Crystal	Space group	Case	experiment	Functional	Remark	Result
GeSiCSn	Cc	under 10 GPa	-	HSE	-	lowest optical phonon at the zone centre (negative if imaginary) 97.83 cm⁻¹
BaMg2O3	Immm	+1.6% biaxial strain parallel to (100)	-	SG4	-	volume 13 Å³/atom
CsCuSe	Cmcm	-	-	HSE	without LO-TO splitting	top optical phonon 325 cm-1
K2AcAlSe4	P2/m	-	-	MACE-MPA-0 (machine-learned potential)	-	energy of formation -1.3 eV/atom
Sn2GeSi	Pmm2	-	-	PET-OMat-S (machine-learned potential)	-	elastic Debye temperature 260.6 K
Na2YBiTe4	P2/m	-	-	GGA-PBEsol	-	elastic Debye temperature 186.4 K
BN (boron nitride)	Fmm2	shear strain of +3.6% between the [001] and [010] directions	unstrained BN (hexagonal, AA' stacking, P63/mmc): highest zone-centre phonon 1366 cm⁻¹ (Raman spectroscopy)	r²SCAN+rVV10	without LO-TO splitting	top optical phonon 1372 cm-1
Zr2TaNbGe2	Immm	+3% biaxial strain parallel to (001)	-	HSE	-	density of states within about 0.2 eV of the Fermi level 0.380 states/eV per atom; energy relative to the unstrained cell 32.38 meV/atom; mean in-plane stress, positive in tension 8.801 GPa
Cd2MgZnS2Se2	Pm	-	-	GGA-PBEsol	doubtful	mean electronic relative permittivity 6.155; long-wavelength refractive index (mean over directions) 2.481
In4Al3Sb6As	R3m	-	-	PET-OMAD-S (machine-learned potential)	-	lowest optical phonon at the zone centre (negative if imaginary) 22.62 cm⁻¹
WCu2In	P4/mmm	-	-	OFR2	-	volume 15 Å³/atom
CaAl2Te4	P4/nbm	-	-	r²SCAN	-	hole mass (harmonic mean over directions) 0.512 m_e
Y2ZrP3	I4/mmm	-1% biaxial strain parallel to (001)	-	HSE	-	lowest optical phonon at the zone centre (negative if imaginary) 106.6 cm⁻¹
IrB3	P-6m2	-	-	r²SCAN	-	theoretical band gap 0.0 eV
TaNb3CN	Imm2	-	-	r²SCAN	-	density 9.651 g/cm³; mean distance to the nearest neighbour 2.101 Å; lattice constant a 4.372 Å; lattice constant b 4.433 Å; lattice constant c 8.624 Å; mean distance from the Nb site to its 3 nearest neighbours 2.176 Å
Cu2ZnIn2Se2S3	Cm	-	-	HSE	-	energy of formation -0.7 eV/atom
Cu2PbGeCl6	R-3	-	-	MACE-MPA-0 (machine-learned potential)	-	shear modulus (Hill average) 7.73 GPa; Young's modulus (Hill average) 21.41 GPa; Poisson's ratio (Hill average) 0.385; longitudinal speed of sound in a polycrystal 3.311 km/s; transverse speed of sound in a polycrystal 1.431 km/s; elastic Debye temperature 159.9 K
TiPd	P4/nmm	-	TiPd (Pm-3m): volume 16.08 Å³/atom (diffraction)	optB88-vdW	-	volume 16 Å³/atom
NbNiSi	P-62m	-	-	HSE12s+SOC	-	theoretical band gap 0.0 eV
MoIrNiZn	I-4m2	-	-	r²SCAN	-	volume 13 Å³/atom
Sr4O2IBr3	Cm	-	-	GGA-PBEsol	-	energy of formation -2.5 eV/atom
BaLaAu2Sn2	P-3m1	+1% uniaxial strain along [0001]	-	HSE	-	density of states within about 0.2 eV of the Fermi level 0.538 states/eV per atom
LiMgPdSn-type MnCoNiAl	-	-	MnCoNiAl (alloy, Pm-3m): saturation moment per atom 1.175 μB (5 K, magnetisation isotherm to 50 kOe)	MS-PBEl	-	net moment 1.2 μB/atom
VSiGe	P3212	-	-	HSE	-	density of states within about 0.2 eV of the Fermi level 0.364 states/eV per atom
La2Rh4CuNiB2	I4/mmm	-	-	r²SCAN	-	energy of formation -0.5 eV/atom
HgInCl	F-43m	-	-	LDA	-	hole mass (harmonic mean over directions) 0.185 m_e
CsInBr2	C2/c	-	-	GGA-PBEsol	-	mean electron mass 0.58 m_e
CaSn5Te6	C2/m	-	-	PET-OMat-S (machine-learned potential)	-	energy of formation -0.5 eV/atom
Y4Co4SiGe3	I4mm	-	-	LDA	-	theoretical band gap 0.0 eV
AgTi4SnC2	P-6m2	on the lattice of MgTi4SnC2	-	GGA-PBEsol	-	density of states within about 0.2 eV of the Fermi level 0.630 states/eV per atom
BaCa5Sr2Ta4O18	P-6	-	-	MACE-MPA-0 (machine-learned potential)	doubtful: the cell and its end members may not have kept one structure	energy of mixing from Ba3SrTa2O9 and Ca3SrTa2O9 in the P63/m structure -1.887 meV/atom
YIn2S3	P-3m1	-	-	HSE	-	energy of formation -1.1 eV/atom